Computed values

rev-vdW-DF2 gives N1 O5 Sb1 (space group P2_1/c, no. 14) a formation energy of -0.77 eV/atom.

r2SCANh gives La7Cu8RhO16 (space group P-1) a formation energy of -2.29 eV/atom.

r2SCANh gives PbPt35S36 (space group Pmm2) a formation energy of -0.60 eV/atom.

r2SCAN+rVV10 gives In2 Mg1 S2 Se2 (space group Imma, no. 74) a formation energy of -0.98 eV/atom.

HSEsol predicts that In1 O12 Sn3 Tl3 (space group P-1, no. 2) has a formation energy of -1.29 eV/atom.

r2SCAN+rVV10 predicts that ZnIn10Al8SiP20 (space group P1) has a formation energy of -0.50 eV/atom.

r²SCAN gives Pt2 Re1 W1 (space group Pmm2, no. 25) a formation energy of -0.18 eV/atom.

r2SCAN+rVV10 predicts that SrMnSi (space group P4/nmm) has a formation energy of -0.47 eV/atom.

r²SCAN gives Ag1 Ba1 O5 Sm1 Sr1 (space group Pmc2_1, no. 26) a formation energy of -2.46 eV/atom.

r²SCAN gives Ge2 I6 Zn1 (space group Pm, no. 6) a formation energy of -0.43 eV/atom.

r²SCAN gives O10 Ru2 Ta3 (space group P2_1/c, no. 14) a formation energy of -2.40 eV/atom.

r²SCAN predicts that Nb8 O24 Sn3 Sr1 (space group P1, no. 1) has a formation energy of -2.71 eV/atom.

r2SCAN+rVV10 predicts that alpha-quartz germanium dioxide has a formation energy of -1.80 eV/atom. Experiment gives it a formation enthalpy of -1.916 eV/atom (powder, 298 K, fluorine combustion calorimetry).

r²SCAN predicts that Y2ZrN3 (space group I4/mmm) has a formation energy of -1.94 eV/atom.

r²SCAN gives N2 Te1 Zr2 (space group C2/c, no. 15) a formation energy of -1.65 eV/atom.

r²SCAN gives LaMoN3 (space group R-3c) a formation energy of -1.02 eV/atom.